{"formula": "tetragonal Nb2IrPt5", "sg": "No. 139", "xc": "HSE06", "volume [Å³ per atom]": 15.4}
{"formula": "monoclinic Ga2Se2Te", "sg": "No. 12", "experiment": "Ga2Se2Te (I41md): volume 28.26 Å³/atom (diffraction)", "xc": "r²SCAN", "volume [Å³ per atom]": 25.0}
{"formula": "La2GaAl2Ge", "sg": "Amm2", "xc": "HSE06", "volume [Å³ per atom]": 24.0}
{"formula": "tetragonal Mg3BN3", "sg": "No. 123", "case": "under an applied pressure of 15 GPa", "experiment": "Mg3BN3 (P63/mmc) at ambient pressure: volume 12.46 Å³/atom (diffraction)", "xc": "PET-OMAD-S (machine-learned potential)", "volume [Å³ per atom]": 9.6}
{"formula": "trigonal InAl2N3", "sg": "No. 156", "xc": "PBEsol", "volume [Å³ per atom]": 12.0}
{"formula": "orthorhombic Ca2Au", "sg": "No. 64", "case": "+0.5% uniaxial deformation along [100]", "xc": "rMS-RPBEl", "volume [Å³ per atom]": 36.1}
{"formula": "monoclinic Zr3CN2", "sg": "No. 8", "xc": "PBEsol", "volume [Å³ per atom]": 12.4}
{"formula": "Cd2Hg2Zn3Te7", "sg": "R3m", "xc": "HSE06", "volume [Å³ per atom]": 32.6}
{"formula": "tetragonal Pd2Cu2InSn", "sg": "No. 107", "xc": "LDA", "volume [Å³ per atom]": 15.9}
{"formula": "orthorhombic Sn2Ge5C", "sg": "No. 35", "xc": "PET-MAD-S 1.6 (machine-learned potential)", "volume [Å³ per atom]": 22.3}
{"formula": "orthorhombic MgHg2S3", "sg": "No. 36", "xc": "BLYP", "volume [Å³ per atom]": 27.1}
{"formula": "orthorhombic Cs2PdSe2", "sg": "No. 71", "xc": "mBEEF", "volume [Å³ per atom]": 33.8}
{"formula": "rhombohedral Ga4Al3P7", "sg": "No. 160", "xc": "PBEsol", "volume [Å³ per atom]": 20.3}
{"formula": "tetragonal MgHgGe2As4", "sg": "No. 82", "xc": "PET-OMAD-S (machine-learned potential)", "volume [Å³ per atom]": 24.8}
{"formula": "tetragonal VCoAs", "sg": "No. 129", "xc": "r²SCAN", "volume [Å³ per atom]": 13.0}
{"formula": "YMn2GeSi", "sg": "I4mm", "xc": "HSE06", "remark": "doubtful", "volume [Å³ per atom]": 18.4}
{"formula": "tetragonal NbAl", "sg": "No. 129", "xc": "WC", "volume [Å³ per atom]": 17.1}
{"formula": "tetragonal Pd4S", "sg": "No. 114", "xc": "r²SCAN+SOC", "volume [Å³ per atom]": 14.9}
{"formula": "monoclinic AuGeTe4", "sg": "No. 12", "case": "(010) in-plane biaxial strain of +1.2%", "xc": "r²SCAN", "volume [Å³ per atom]": 27.4}
{"formula": "trigonal CdHg2STe2", "sg": "No. 156", "xc": "r²SCAN", "volume [Å³ per atom]": 32.0}
{"formula": "C15 NbCr2", "sg": "Fd-3m", "case": "-1.6% uniaxial strain along [001]", "experiment": "unstrained NbCr2 (Fd-3m): volume 14.13 Å³/atom (diffraction)", "xc": "PET-OMat-S (machine-learned potential)", "volume [Å³ per atom]": 13.9}
{"formula": "TiIrCoGe", "sg": "I-4m2", "case": "+1% uniaxial strain along [001]", "xc": "SG4", "volume [Å³ per atom]": 13.2}
{"formula": "monoclinic RbInI2", "sg": "No. 15", "xc": "r²SCAN", "volume [Å³ per atom]": 47.2}
{"formula": "tetragonal Y2AsN", "sg": "No. 123", "xc": "optB86b-vdW", "volume [Å³ per atom]": 19.7}